Computed values

Crystal	Symmetry	System	Method	Magnetization M [Bohr magnetons per atom]	experiment
CrNiAs	P-62m, No. 189	-3.6% equibiaxial strain in (0001)	LAK	1.05	CrNiAs (P-62m): net moment = 0.37 μB/atom (at 4.2 K, from magnetisation, by an Arrott plot, on a polycrystal)
MnCoNiAl	P4mm, No. 99	sheared by +1.5% between the [110] and [001] axes	PBEsol	1.13	unstrained MnCoNiAl (alloy, Pm-3m): saturation moment per atom = 1.225 μB (magnetometry)
Ca₃Ce₃Sn₂	Pmmm, No. 47	-	PBEsol	0.44	-
Eu₃TlAs₃	Pnma, No. 62	-	PBE+U	3.00	-
Cu₂CoSiS₄	I-42m, No. 121	+1.6% equibiaxial strain in (001)	HSEsol	0.00	-
TaVCN	Pmm2, No. 25	-	PBE	0.03	-
MnFeBr₄	-	free-standing 2D crystal, uniaxial strain of +4% in the sheet plane, transverse to the shortest primitive vector, no Poisson relaxation	LDA	1.50	-
La₁₁Co₄In₉	Cmmm, No. 65	-	PBE	0.00	-